We ran PBEsol+D3 on Cs4Mg2SiSn (Amm2) and found that its enthalpy of mixing ΔH_mix from the Cmcm end members Cs2MgSi and Cs2MgSn is 0.511 meV/atom.
When the (110) face of L10 FeNi (P4/mmm) (7.0-Å-thick slab) is calculated with DFT (PBEsol), the average nearest-neighbor distance is 2.432 angstrom, the distance between the top and bottom atomic planes of the slab is 5.214 angstrom and the minimum atomic pair distance r_min is 2.424 angstrom.
Experimentally, USb (Fm-3m) has an ordered moment of 2.82 μB (NaCl type, for U, extrapolated to 0 K, neutron diffraction). When USb (Fm-3m) is calculated with DFT (PBEsol), the density of states N(E) averaged over approximately EF ± 0.2 eV is 3.695 states/eV per atom, the average vF is 0.898 10⁵ m/s, the electron spin polarization in an energy window around EF is 86.15 % and the largest atomic spin magnetic moment is 2.244 μ_B.
We ran r²SCAN+SOC on the (010) face of α-osmium tetraphosphide (9.3-Å-thick slab) (remark: doubtful: it includes the strain energy of another functional's geometry) and found that its surface energy per unit area is 1.6 J m⁻².
We ran HISS on a neutral rhodium self-interstitial in As3AuLa2Rh4 (P-4m2) (30 atoms per supercell) (remark: doubtful: the average over energy may be far from the value at the Fermi level itself, and can even change the other way) and found that its density of states N(E) averaged over approximately EF ± 0.4 eV is 0.335 states/eV per atom.
In experiments on InAs0.5Sb0.5 (alloy, zinc blende, F-43m), the band gap is 0.11 eV (film, 5 K, magneto-infrared transmission). When ordered InAs0.5Sb0.5 (I-42d) is calculated with HSE06 hybrid DFT, the calculated widest band gap in the vicinity of the Fermi level is 0.218 eV and the calculated energy separation between the highest filled and lowest empty states is 0.218 eV.
When Ta2CrFe2Ru (C2/m) is calculated with DFT (PBEsol), the volume per atom is 13 Å³/atom.
When a neutral Ru vacancy in V5RuSi2 (P-4m2) (32-atom cell, from the pure elements) is calculated with r2SCAN meta-GGA, the formation energy is 3.9 eV.
When V2Fe (P-3m1) is calculated with PET-OMat-S (machine-learned potential) (remark: without LO-TO splitting), the highest optical phonon frequency at Γ is 303 cm-1.
We ran HISS on the (11-20) surface of BaCeN2 (P63/mmc) (7.3 Å film) and found that its ionisation energy is 2.5 eV.
We ran r²SCAN+SOC on the (100) face of AsCuHfSi (P4/nmm) (7.2-Å-thick slab) and found that its vacuum work function is 4.7 eV.
When the (10-10) face of Cu7Ni2 (P-31m) (3.7-Å-thick slab) is calculated with DFT (PBEsol), the density of states N(E) averaged over approximately EF ± 0.2 eV is 0.577 states/eV per atom, the electron spin polarization in an energy window around EF is -31.39 % and the largest atomic spin magnetic moment is 0.488 μ_B.
When Mg2ScZn (P4mm) is calculated with MACE-MPA-0 (machine-learned potential), the volume per atom is 20 Å³/atom.
We ran vdW-DF3-opt2 on a 2D slab of ScSe2 and found that its calculated widest band gap in the vicinity of the Fermi level is 1.649 eV and its calculated energy separation between the highest filled and lowest empty states is 1.649 eV.
When a neutral missing molybdenum atom in MoPdTiZr (F-43m) (32-atom supercell, elemental reference states) is calculated with r2SCAN meta-GGA, the formation energy is 0.9 eV.
We ran HSE06 hybrid DFT on a (100) slab of C4TaV5 (film thickness ~12 Å, plane indexed on the ordered lattice, W replacing the outermost V atoms) and found that its density of states N(E) averaged over approximately EF ± 0.2 eV is 0.408 states/eV per atom.